PBEsol run on antiperovskite Ca3SnO (Pm-3m) finished: volume = 21.8 Å³ per atom; vs experiment: volume 22.59 Å³/atom (diffraction)
PBEsol run on ferroelectric LiNbO3 (R3c) finished: volume = 10.5 Å³ per atom; vs experiment: volume 10.55 Å³/atom (diffraction)
MACE-MPA-0 (machine-learned potential) run on PtPdSi2 (Pmc21) finished: volume = 15.0 Å³ per atom
PBE run on AsNi₂PS₂ (P2₁, no. 4) finished: volume = 14.9 Å³ per atom
RPBE run on CuPt-ordered In2AsSb (R3m) finished: volume = 34.7 Å³ per atom
optB88-vdW run on 1T-TaS2 (P-3m1) finished: volume = 19.7 Å³ per atom; vs experiment: TaS2 (Fmm2): volume 35.06 Å³/atom (diffraction)
PBEsol run on GeMn₃ (P6₃/mmc, no. 194) finished: volume = 11.6 Å³ per atom
LDA run on ZrTe2 (P-3m1) finished: volume = 27.7 Å³ per atom
PET-MAD-S 1.6 (machine-learned potential) run on N₃NaSi₂ (Cmc2₁, no. 36) finished: volume = 10.5 Å³ per atom; vs experiment: volume 10.59 Å³/atom (293 K, diffraction)
RPBE run on O₃SrTi (P4mm, no. 99) finished: volume = 12.7 Å³ per atom; vs experiment: O3SrTi (Pm-3m): volume 11.85 Å³/atom (diffraction)
revPBE run on Al₃Co₂Cu₂In₃ (Pm, no. 6) finished: volume = 17.0 Å³ per atom
r2SCAN run on Al₃As₄In (P4̄3m, no. 215) finished: volume = 24.1 Å³ per atom